Calculated properties

Crystal  Symmetry  Case  Method  Remark  Result  expt.
TaNiSi  F-43m, no. 216  -  SevenNet-0 (machine-learned potential)  -  volume 14.9 Å³ per atom  -
SnPb4SeTe4  R3m, no. 160  -  LDA  doubtful  mean electron effective mass 0.11 electron masses  -
CuZnSn2O6  R3  -  SevenNet-0 (machine-learned potential)  -  elastic constant C11 224.5 GPa; elastic constant C12 150.8 GPa; elastic constant C13 99.60 GPa; elastic constant C33 180.0 GPa; elastic constant C44 -19.69 GPa  -
IrIn6Si2O8  Fm-3m  -3.6% biaxial strain in the (001) plane  PBEsol  -  volume 14.4 Å³ per atom  -
Y2SiGeO7  Cm, no. 8  -  HSE06@PBE  -  calculated smallest direct gap 6.341 eV  -
GeO  Pnma, no. 62  -  optB88-vdW  -  hole mass (harmonic mean over directions) 0.576 m_e  -
Nb4SSe7  P3m1, no. 156  -  LDA  -  calculated band gap 0.00 eV  -
HfZrGe4Si2O16  C2/m, no. 12  biaxially strained by -2.25% in the (001) plane  PET-MAD-S 1.6 (machine-learned potential)  -  energy relative to the unstrained cell 12.12 meV/atom; mean in-plane stress, positive in tension -8.947 GPa  -
YbAu2In  Fm-3m  -0.75% biaxial strain in the (111) plane  PBEsol  -  density of states within about 0.2 eV of the Fermi level 0.372 states/eV per atom; mean Fermi velocity 9.968 10⁵ m/s; energy relative to the unstrained cell 1.083 meV/atom; mean in-plane stress, positive in tension -1.172 GPa  -
Zr2Co2In  P4/mbm, no. 127  under uniaxial strain of +1.5% in the [100] direction  SevenNet-l3i5 (machine-learned potential)  -  energy relative to the unstrained cell 0.710 meV/atom; uniaxial stress, positive in tension 0.872 GPa  -
WMoSe4  P-6m2, no. 187  biaxially strained by -0.8% in the (0001) plane  GW (G₀W₀@LDA)  -  calculated band gap 1.28 eV  Mo0.5W0.5Se2 (monolayer, P63/mmc): optical gap = 1.65 eV (monolayer, 12 K, photoluminescence)
SrO2  Cmcm, no. 63  -  r²SCAN+rVV10  doubtful: it includes the strain energy of another functional's geometry  energy relative to the I4/mmm structure 77.97 meV/atom  -
MgCdSe2  P3m1, no. 156  -  LDA  -  volume 26.4 Å³ per atom  -
Al4P3As  Amm2, no. 38  biaxially strained by -3.6% in the (001) plane  LDA  -  energy relative to the unstrained cell 22.76 meV/atom; mean in-plane stress, positive in tension -5.033 GPa  -
LuYAl2O6  P4/mmm, no. 123  external pressure of 4.5 GPa  PBEsol  -  change in volume -1.965 %  -
filled skutterudite EuOs4P12  -  -  PBE+U  -  volume 15.8 Å³ per atom  -